DFT results

When unstrained Al2O3 (α (sapphire), R-3c) is measured, the band gap is 8.8 eV. According to HSE06, alumina (Al$_2$O$_3$) (No. 148) (-1.5% biaxial strain in the (0001) plane) has a theoretical E$_g$^dir of 7.799 eV.
According to r²SCAN+D3(BJ), B2NP (P-6m2) has a cell length a of 2.907 Å, a cell parameter along the c axis of 7.255 Å, a ρ$_{calc}$ of 2.083 g cm⁻³ and an average nearest-neighbor distance of 1.678 Å.
At the PBEsol level, tetragonal zirconium oxysulfide (+3% uniaxial strain along [110]) (remark: doubtful) shows a total (electronic + ionic) dielectric constant of 23.
According to PBEsol, lead hafnate (PbHfO$_3$) (No. 87) has a ρ$_{calc}$ of 8.688 g cm⁻³, an average nearest-neighbor distance of 2.013 Å, a cell length a of 12.98 Å, a cell parameter along the c axis of 3.934 Å and a shortest interatomic distance involving Pb of 2.228 Å.
Experimentally, Ni (Fm-3m) has a bulk modulus of 187.6 GPa (0 K). According to PBE, Ni (Fm-3m) (remark: doubtful) has a compression modulus of 202 GPa.
At the SevenNet-0 (machine-learned potential) level, Y2Si3P4O3 (P-421m) shows a V/N of 18 Å3/atom.
According to PBE+D3(BJ), TiWSSe$_3$ (No. 156) has a V/N of 20 Å3/atom.
When Ba2BiTaO6 (R-3) is measured, the band gap is 3.2 eV (film, 40 nm, optical absorption). According to HSE06@PBE, cubic Ba2BiTaO6 (Fm-3m) has a theoretical E$_g$^dir of 3.765 eV.
According to PBE, ZrHfY$_4$Si$_2$O$_{14}$ (No. 8) has a theoretical E$_g$^dir of 4.736 eV.
According to PBE, SnGe$_3$Si$_2$N$_8$ (No. 6) (+1.5% shear strain between [001] and [010]) has an energy relative to the unstrained structure of 0.483 meV atom⁻¹ and a σ$_{shear}$ of 0.819 GPa.
At the MACE-MPA-0 (machine-learned potential) level, Na$_2$TaNbO$_6$ (sodium tantalum niobium oxide) (No. 8) (remark: without LO-TO splitting) shows an ω$_{max}$(Γ) of 883 1/cm.
According to PET-OMat-S (machine-learned potential), Ti$_2$Ni$_2$AlSb (titanium nickel aluminum antimonide) (No. 160) has a lowest zone-center optical phonon frequency (negative if imaginary) of 128.2 1/cm.
At the PBE level, Sb2AlGaO6 (R-3) (at 15 GPa) shows a V/N of 11 Å3/atom.
At the PBEsol level, NaClF$_2$ (No. 166) shows a V/N of 16 Å3/atom.
According to revPBE+D3(BJ), intermetallic LuGaSn (No. 74) has a density of states within about 0.2 eV of the Fermi energy of 0.514 states/eV per atom.
At the PBEsol level, ordered InAs$_{0.5}$P$_{0.5}$ (No. 115) (-2.4% biaxial strain in the (001) plane) shows a cell length a of 4.128 Å, a cell parameter along the c axis of 6.135 Å, a ρ$_{calc}$ of 5.329 g cm⁻³, an average nearest-neighbor distance of 2.557 Å, a d$_{min}$(In–first shell) of 2.542 Å and a longest In–neighbour distance in the first coordination sphere of 2.601 Å.